Calculated properties

According to PBEsol with each end's own U and V, olivine MnLiPO4 (element: Li) has an average voltage for full Li extraction (PBEsol+U+V) of 4.16 V.
According to DFT-HSE06, rock-salt EuS (low: 30, high: 60, field: 5) has a peak position Tpk of the ΔS(T) curve of 42 K.
According to DFT-r2SCAN, wurtzite ZnS in P63mc has a net spin moment of 0.00 Bohr magnetons per atom.
At the DFT-r2SCAN level, 2H-AlN shows a D_calc of 3.27 g/cm3, a decomposition energy (negative if stable) of -1623 meV per atom and an E_coh of 5.82 eV/atom. Experimentally, AlN (P63mc) has a density of 3.26 g/cm³ (hexagonal, theoretical) and a cohesive energy of 267.8 kcal/mol.
According to CCSD(T), POCl2F in No. 62 has a lattice energy at the CCSD(T) level of 45.4 kJ mol⁻¹.
At the r²SCAN+U level, EuO in Fm-3m (U: 6.5) shows a r2SCAN+U volume of 17.04 A^3/atom, a J1 (r2SCAN+U, FM positive) of 2.4 meV, a sum of exchange couplings J0 (r2SCAN+U) of 30.5 meV and a Curie–Weiss temperature from r2SCAN+U of 152 K. Experiment gives EuO (Fm-3m) a volume of 17.01 Å³/atom (diffraction) and a Curie-Weiss temperature of 76 K.
At the PBE with spin-orbit coupling, by independent particles and with the shift to r²SCAN's gap level, ordered GaAs0.75P0.25 in No. 215 (gap: own, wavelength: 589, thickness: 500) shows an independent-particle electronic dielectric constant ε∞ with SOC of 11.64.
At the Independent particles on r²SCAN's bands level, GaIn2P3 in No. 44 (gap: 1.545, wavelength: 589) shows a photon energy at α = 1 × 10⁴ cm⁻¹ of 1.65 eV and a static refractive index in the independent-particle approximation of 3.04.
At the Independent particles on r²SCAN's bands level, ordered In0.75Ga0.25P in No. 215 (gap: name G₀W₀ from r²SCAN gap 1.637 direct_gap 1.637, wavelength: 589) shows a photon energy at α = 1 × 10⁴ cm⁻¹ of 1.68 eV and a static refractive index in the independent-particle approximation of 3.01.
At the r²SCAN, between its own band edges level, O_{N} in ordered Ga0.5Al0.5N in No. 156 shows a donor ionisation energy EC − ED of the defect, calculated with r2SCAN alone of 0.04 eV, a defect acceptor level above the VBM (r2SCAN only) of 3.39 eV and a depth of the deepest defect level from the nearest band edge (r2SCAN only) of 0.04 eV.
According to PBEsol+DMFT, cubic perovskite SrNbO3 in Pm-3m (u: 2.9, j: 0.27, wavelength: 1064) has a free-electron plasma energy from dynamical mean-field theory of 4.26 eV, a plasma edge (DMFT) of 1.91 eV, a Re ε (λ = 1064 nm, DMFT) of -9 and a DMFT ε2 at 1064 nm of 1.6.
At the DFT-r2SCAN level, PdMnLa2O6 in No. 14 shows a D_calc of 7.09 g/cm3, a decomposition energy (negative if stable) of 51 meV per atom and an E_coh of 5.82 eV/atom.